Ba6Au3Sb2As (C2/c) by PET-OMat-S (machine-learned potential) -> mean atomic volume 35.0 Å³ per atom
Nb4W2CoAg (R-3m) by PBEsol -> average DOS within approximately ±0.2 eV of the Fermi level 0.732 states/eV per atom, spin polarization near the Fermi level 16.54 %, largest local magnetic moment (spin contribution) 1.053 μB
RhNiP (P4/nmm) by HSE06 -> theoretical band gap Eg 0.00 eV
C4H6I2N2Zn (Cmcm), at 8 GPa by rVV10 -> mean atomic volume 12.3 Å³ per atom; vs experiment: C4H6I2N2Zn (Cmcm) at ambient pressure: volume 17.37 Å³/atom (220 K, diffraction)
La5P4Sb (C2/m), (001)-plane biaxial strain: +1% by PET-OMat-S (machine-learned potential) -> strain energy 2.229 meV atom⁻¹, ⟨σ∥⟩ (tension positive) 1.217 GPa
Zr3Rh (Pm-3n) by HSEsol -> theoretical band gap Eg 0.00 eV; vs experiment: Zr3Rh (phase not stated): band gap 0 eV (a metal, no gap)
B2 strontium telluride, pressure: 3 GPa by PBEsol -> theoretical direct gap Eg,dir 0.180 eV; vs experiment: SrTe (Fm-3m) at ambient pressure: smallest direct gap 3.6 eV (optical spectroscopy)
CsAgGeF6 (P312) by PBEsol+D3 -> modulus of rigidity (Hill average) 8.81 GPa, Hill-averaged Young's modulus 24.02 GPa, stiffness matrix element C11 61.31 GPa, stiffness matrix element C12 46.23 GPa, stiffness matrix element C13 25.36 GPa
PoSe3 (Im-3m) by PBEsol -> mean atomic volume 25.1 Å³ per atom
alpha-tetrathiafulvalene (C6H4S4) by r2SCAN+rVV10 -> hole effective mass mh* harmonically averaged over directions 2.043 m0
copper cadmium tin sulfide (Pmm2) by WC -> theoretical band gap Eg 0.00 eV; vs experiment: Cu2CdSnS4 (stannite, I-42m): band gap 1.29 eV (direct)
Cr7Ga3 (C2/m) by r2SCAN (remark: doubtful) -> magnetic moment 0.29 Bohr magnetons per atom
SnS2O8 (C2/m), at 2 GPa by rev-vdW-DF2 -> theoretical band gap Eg 2.86 eV
silver gallium oxide (P3m1) by MACE-MPA-0 (machine-learned potential) -> lowest q = 0 optical phonon frequency ν_opt (minus sign if imaginary) -35.96 1/cm
W2RuCo (P4/mmm) by PET-OMat-S (machine-learned potential) -> heat of formation 0.05 eV/atom
LiScTaCoCu2Al3 (Pm) by r2SCAN -> shortest bond length from Li to its first coordination sphere 2.623 Å, maximum first-shell bond length around lithium 3.018 Å
NbVBr6 (P-31m) by LAK -> magnetic moment 0.25 Bohr magnetons per atom
Sc3Y2Ga2N7 (R3m), -2.4% biaxial strain in the (0001) plane by PBEsol (remark: doubtful: the gap is so narrow that the bands may be inverted) -> electron band mass 0.29 m0
VPt3 (Pmmn) by SOGGA -> heat of formation -0.48 eV/atom; vs experiment: VPt3 (I4/mmm): formation enthalpy -0.284 eV/atom (direct synthesis calorimetry at 1473 K)
URuB4 (Cmmm) by LDA (remark: doubtful: it includes the strain energy of another functional's geometry) -> heat of formation -0.51 eV/atom
CsY2F7 (Cmmm) by HSE06 -> a 7.015 Å, b lattice parameter 11.60 Å, length of lattice vector c 4.389 Å, density 4.127 g/cm^3, avg. NN distance rNN 2.303 Å
ZrCo4Al5 (P4/mmm) by PBEsol -> heat of formation -0.58 eV/atom
Zr4ZnC2Bi (P-6m2) by MACE-MPA-0 (machine-learned potential) -> modulus of rigidity (Hill average) 55.63 GPa, Hill-averaged Young's modulus 142.4 GPa, stiffness matrix element C11 209.7 GPa, stiffness matrix element C12 88.95 GPa, stiffness matrix element C13 61.35 GPa, stiffness matrix element C33 148.6 GPa
Pb7Se3Te4 (R-3m), R-3m-ordered, unlike-pair fraction 29% by MS2 (remark: doubtful: it includes the strain energy of another functional's geometry) -> heat of formation -0.43 eV/atom
C6H8FNTe2 (P4_1) by rVV10 (remark: doubtful) -> electron band mass 1.60 m0
Sc2FeGa4Sn2 (I4/mmm), (001)-plane biaxial strain: +0.75% by MACE-MPA-0 (machine-learned potential) -> mean atomic volume 19.5 Å³ per atom
Pb2MgSSe2 (I4mm) by HSE06 -> theoretical band gap Eg 1.46 eV
Mo3Ru3Ga2 (R3m) by r2SCAN+SOC -> heat of formation -0.16 eV/atom
V7Ge (Pm-3) by PET-OMat-S (machine-learned potential) -> bulk modulus 179 GPa
MgZnAl4Se8 (R3m) by PBEsol -> theoretical direct gap Eg,dir 0.789 eV
MnIrCoPb (F-43m) by PBEsol -> average DOS within approximately ±0.2 eV of the Fermi level 0.308 states/eV per atom, avg. Fermi velocity vF 5.813 10⁵ m/s, spin polarization near the Fermi level 74.93 %, modulus of rigidity (Hill average) 48.81 GPa, Hill-averaged Young's modulus 134.6 GPa, stiffness matrix element C11 217.3 GPa
LaAu2AlO4 (C2/m) by optPBE-vdW -> heat of formation -2.08 eV/atom